Simulation summary

[DD-r2SCANH with spin-orbit coupling] ordered Mg0.25Zn0.75Te in P-43m, no. 215: calculated bandgap energy = 2.43 eV; vs lab value: Mg0.25Zn0.75Te (alloy, F-43m): band gap 2.4 eV (UV-vis-NIR transmittance)
[r2SCAN+rVV10] (0 1 0)-oriented CdBe2S3 surface in Cmc21, no. 36: surface energy per unit area = 0.68 J/m2
[r2SCAN meta-GGA] Hf12O23 in P1, no. 1: bulk modulus B = 212 GPa
[r2SCAN+rVV10] SnGeAsTe in P4/mmm, no. 123: magnetic moment = 0.00 Bohr magnetons per atom
[HSE06+D3] Hg2InGaAl2S8 in P-4, no. 81: calculated bandgap energy = 3.02 eV
[r2SCAN meta-GGA] (10-14)-oriented Ba4CaZnSe2O12 surface in R-3m, no. 166: surface energy per unit area = 0.90 J/m2
[HSE06 hybrid DFT] Be5Si3P6Te2 in I-43m: atomic volume = 17.8 Å3/atom
[r2SCAN meta-GGA] PdGa5Al3O14 in R3, no. 146: atomic volume = 10.1 Å3/atom
[HSE06 hybrid DFT] BaLa2O4 in P21/m, no. 11: calculated bandgap energy = 4.65 eV
[r2SCAN meta-GGA] Sc8Pt24B in P63mc, no. 186: formation energy from the elements = -1.07 eV atom⁻¹
[HSEsol] Cu3TaTe2Se2 in Cmm2, no. 35: formation energy from the elements = -0.51 eV atom⁻¹
[HSE06 (on a learned potential's structures, which DFT didn't relax again where its forces were small, with any size correction from that potential's own relaxations, and in HSE06's lattice)] corundum-type vanadium sesquioxide: hydrogen interstitial migration energy along the most favorable pathway (HSE06) = 0.64 eV
[r2SCAN meta-GGA] In3Si23 in Pm-3n, no. 223: bulk modulus B = 87 GPa
[r2SCAN meta-GGA] NiZrN2 in R-3m: volumetric mass density = 6.95 g/cm³, E_hull (compound itself excluded from the hull) = 117 meV atom⁻¹, cohesive energy E_c = 5.91 eV atom⁻¹
[r2SCANh] Ca15ScSbO3(SeO3)15 in P1, no. 1: calculated bandgap energy = 4.63 eV
[DFT (PBEsol)] (0001)-oriented BaScGa surface in P-62m, no. 189: surface energy per unit area = 0.62 J/m2
[r2SCAN+rVV10, against HSE06's band edges] HgBe7Te8 in Pm, no. 6, hydrogen interstitial: donor ionization energy = 1.44 eV, E_A − E_V = 0.23 eV, deepest defect transition level, from the nearer of the VBM and CBM = 0.23 eV, defect formation energy of interstitial hydrogen in the +1 charge state for E_F at the top of the valence band = 1.63 eV
[r2SCAN meta-GGA] Ti2Pt3AuAl14 in P4mm, no. 99: magnetic moment = 0.00 Bohr magnetons per atom
[r2SCAN meta-GGA] Rb5Mn2O8(O2)2 in P-1, no. 2: formation energy from the elements = -1.46 eV atom⁻¹
[r2SCAN meta-GGA] Ti7Nb2Si2C8 in P-3m1, no. 164, rich: C: surface energy of the most stable facet and termination in the C-rich limit = 1.65 J/m2, work function Φ for the most stable facet and termination at the C-rich limit = 5.19 eV
[r2SCAN meta-GGA] Ba4GaON3 in Pbca: formation energy from the elements = -1.11 eV atom⁻¹
[r2SCAN meta-GGA] Ni5Pd3 in P4/mmm: volumetric mass density = 10.36 g/cm³, E_hull (compound itself excluded from the hull) = 48 meV atom⁻¹, cohesive energy E_c = 4.41 eV atom⁻¹, DOS at E_F = 1.10 per eV per atom
[RPA, on RPBE's structures] (0 0 1)-oriented HfPd6Sn surface in P4/mmm, no. 123: ΔE_H* (RPA) = -0.39 eV, adsorption energy of CO in the random phase approximation = -0.75 eV, atomic hydrogen adsorption energy minus CO adsorption energy within the random-phase approximation (RPA) = 0.36 eV
[r2SCAN meta-GGA] Mn4Al3 in C2/m, no. 12: volumetric mass density = 4.94 g/cm³, E_hull (compound itself excluded from the hull) = 112 meV atom⁻¹, cohesive energy E_c = 3.56 eV atom⁻¹, DOS at E_F = 0.75 per eV per atom
[r2SCAN, without spin-orbit coupling, averaged at 300 K, over all directions] Ba2ZnAs2S6 in P21: ⟨m_h*⟩ = 4.11 mₑ
[r2SCAN meta-GGA] ErTi31C31H in C2/m, no. 12: atomic volume = 10.3 Å3/atom
[r2SCAN (on a learned potential's structures, which DFT didn't relax again where its forces were small, with any size correction from that potential's own relaxations)] HoY3Ti4O14 in C2/c, no. 15, ion: O, by: vacancy, directions: 3 (remark: here with no correction for the supercell's size): migration barrier E_m for 3D O diffusion by the vacancy mechanism = 0.42 eV
[r2SCAN meta-GGA] (10-11)-oriented ScHfN2 surface in P63/mmc, no. 194: surface energy per unit area = 2.09 J/m2
[r2SCAN+rVV10] (0 0 1)-oriented CsSnTe2 surface in P4/nmm, no. 129 (remark: perhaps lowered by a distortion): surface energy per unit area = 0.16 J/m2
[r2SCAN+rVV10] LiAgP2S6 in C2/m, no. 12: shear modulus G = 9 GPa, Young's modulus = 25 GPa
[HSE06 hybrid DFT] Ba2ZnAlF9 in Pnma, no. 62: calculated bandgap energy = 8.34 eV
[r2SCAN meta-GGA] CsRbF2 in Pnma, (101) surface: surface energy per unit area = 0.27 J/m2